Calculated properties

- cubic zinc oxide (space group F4̄3m, cubic), +1.5% biaxial strain in the (001) plane: optB88-vdW atomic volume 12.3 Å3/atom [experiment: unstrained ZnO (P63mc): volume 11.80 Å³/atom (diffraction)]
- rhombohedral NbMo₂B₆ (space group R3̄m, rhombohedral): DFT (PBE) atomic volume 9.0 Å3/atom
- B2 RuAl (space group Pm-3m), at 12 GPa: DFT-LDA atomic volume 12.4 Å3/atom [experiment: RuAl (Pm-3m) at ambient pressure: volume 13.39 Å³/atom (diffraction)]
- trigonal Nb₂TaC₃ (space group P3̄m1, trigonal): optB86b-vdW atomic volume 11.2 Å3/atom
- MgCu2-type BaRh₂: r2SCAN meta-GGA atomic volume 20.2 Å3/atom
- rhombohedral LaCuS₂ (space group R3̄m, rhombohedral): SevenNet-l3i5 (machine-learned potential) atomic volume 29.6 Å3/atom [experiment: LaCuS2 (P21/c): volume 20.70 Å³/atom (diffraction)]
- rhombohedral ordered In₀.₅Al₀.₅N (space group R3̄m, rhombohedral), +1% biaxial strain in the (0001) plane: PET-OMat-S (machine-learned potential) atomic volume 10.9 Å3/atom
- cubic boron nitride (space group F4̄3m, cubic), -0.5% biaxial strain in the (111) plane: SevenNet-0 (machine-learned potential) atomic volume 5.9 Å3/atom [experiment: unstrained BN (F-43m): volume 5.91 Å³/atom (diffraction)]
- half-Heusler ScNiSb (space group F4̄3m, cubic): DFT (PBEsol) atomic volume 18.3 Å3/atom
- cubic tantalum (space group Im3̄m, cubic), at 3 GPa: optB88-vdW atomic volume 17.9 Å3/atom [experiment: Ta (Im-3m) at ambient pressure: volume 18.01 Å³/atom (diffraction)]
- IrRhAg2 (space group P3m1): r2SCAN meta-GGA atomic volume 15.5 Å3/atom
- MoSi2-type OsAl₂, -0.5% biaxial strain in the (110) plane: DFT-LDA atomic volume 13.4 Å3/atom
- tetragonal ordered Hf₀.₅Zr₀.₅C (space group P4/mmm, tetragonal): MACE-MPA-0 (machine-learned potential) atomic volume 12.9 Å3/atom
- cubic barium fluoride (space group Fm3̄m, cubic): r2SCAN meta-GGA atomic volume 19.9 Å3/atom [experiment: volume 19.86 Å³/atom (diffraction)]
- fluorite-type AuGa₂, at 2.5 GPa: DFT (PBEsol) atomic volume 18.3 Å3/atom [experiment: AuGa2 (Fm-3m) at ambient pressure: volume 18.57 Å³/atom (diffraction)]
- nickeline (nickel arsenide), -1% biaxial strain in the (11-20) plane: DFT (PBEsol) atomic volume 13.7 Å3/atom [experiment: unstrained NiAs (P63/mmc): volume 14.07 Å³/atom (diffraction)]